AlPO4 (C2/c): calculated and measured properties

### Volume
| source | value | notes |
|---|---|---|
| expt. | 22.51 Å³/atom | diffraction |
| expt. | 22.45 Å³/atom | diffraction |
| r²SCAN | 22.86 Å³/atom | calculated |